Computed values

With DFT (r2SCAN), we obtain for TaMnGa4Al2 (P4/mmm) an E_form of -0.15 eV atom⁻¹. With r²SCAN+rVV10, we obtain for O2RbSc (P6_3/mmc) a B0 of 110 GPa. Calculations on C8S5Zr12 (R3m) with DFT (r2SCAN) yield an E_form of -1.33 eV atom⁻¹. With DFT (r2SCAN), we obtain for Cu2GaHg (P4/nmm) an E_form of 0.06 eV atom⁻¹. As measured, MgGeO3 (Pbca) has an optical gap of 5.68 eV (polycrystal, 295 K, diffuse reflectance). With hybrid DFT (HSE06), we obtain for clinopyroxene magnesium metagermanate a theoretical Eg of 4.59 eV. Calculations on YPd (Cmcm) with DFT (r2SCAN) yield a modulus of rigidity of 28 GPa and a Young's modulus (Y) of 75 GPa. With DFT (r2SCAN), we obtain for a H interstitial defect (H_i) in Al4Ba6Mg19 (I4/mmm) a binding energy (BE) of one additional H atom of 0.94 eV, a volume occupied by a single inserted H atom of -9.9 Å³ and a net cell magnetic moment change ΔM for one added H atom of -0.88 μ_B. With DFT (r2SCAN), we obtain for Ga6Pt7Y4 (Im-3m) an average volume per atom of 18.4 Å³ per atom. With hybrid DFT (HSE06), we obtain for Sr4AcAsSe4 (I4/m) a theoretical Eg of 1.52 eV. Calculations on Cd6CuGaMg24S32 (P-43m) with r²SCANh yield a magnetization M of 0.00 Bohr magnetons per atom. Calculations on Ba2FeTiO6 (I4/mmm) with hybrid DFT (HSE06) yield a theoretical Eg^dir of 1.90 eV. With r²SCAN+rVV10, we obtain for Ta9W (Cmmm) an E_form of 0.02 eV atom⁻¹. With DFT (r2SCAN), we obtain for BO3Sb (P2_1/c) an average volume per atom of 15.3 Å³ per atom. With DFT (PBEsol), we obtain for Y6Zr21C26 (Fm-3m) a B0 of 202 GPa. With r²SCAN+rVV10, we obtain for BiGeRh3 (P-6m2) a mass density of 11.58 g/cc, a formation energy with respect to competing phases of 154 meV atom⁻¹, an E_coh of 5.03 eV atom⁻¹ and a density of states at the Fermi energy of 0.61 per eV per atom. Calculations on SrMgTe2 (P21/c) with r²SCAN+rVV10 yield an average volume per atom of 34.8 Å³ per atom.